## AlBP₂ (space group P4̄m2, no. 115)
DFT-HSE06 results
calculated direct gap E_g,dir: 1.291 eV

## SiP (space group R3m, no. 160), lattice fixed to that of GeP
DFT-HSE06 results
calculated direct gap E_g,dir: 2.291 eV
experiment: unstrained SiP (Cmc21): band gap 1.71 eV

## InAl₅AsSb₅ (space group P3m1, no. 156), pressure: 1.5 GPa
DFT-HSE06 results
calculated direct gap E_g,dir: 1.261 eV

## AlB₄N₅ (space group I4̄, no. 82), pressure: 4 GPa
PBEsol+D3 results
calculated direct gap E_g,dir: 4.522 eV

## Na₃TeF (space group Pm3̄m, no. 221), pressure: 6 GPa
B1WC results
calculated direct gap E_g,dir: 4.260 eV

## ordered Cd₀.₈Hg₀.₂S₀.₂Se₀.₈ (space group R3m, no. 160), biaxially strained by +0.8% in the (0001) plane
DD-r2SCANH results
calculated direct gap E_g,dir: 1.139 eV

## chalcopyrite-type ZnSiP₂, biaxially strained by +1% in the (001) plane
DFT-PBEsol results
calculated direct gap E_g,dir: 1.048 eV
experiment: unstrained ZnSiP2 (I-42d): smallest direct gap 2.96 eV (300 K, electroreflectance)

## BaPdO₃ (barium palladium oxide) (space group P6₃22, no. 182)
SCAN results
calculated direct gap E_g,dir: 2.303 eV

## Rb₂LiInBr₂Cl₄ (space group P1̄, no. 2)
r2SCAN+D4 results
calculated direct gap E_g,dir: 3.746 eV

## BaCaBiH (barium calcium bismuth hydride) (space group P6̄m2, no. 187)
DD-RSH-CAM results
calculated direct gap E_g,dir: 1.187 eV

## dehydroxylated pyrophyllite (Al₂Si₄O₁₁)
rVV10 results
calculated direct gap E_g,dir: 3.905 eV

## MgCu2GeTe4 (space group I-42m), at 8 GPa
HISS results
calculated direct gap E_g,dir: 1.659 eV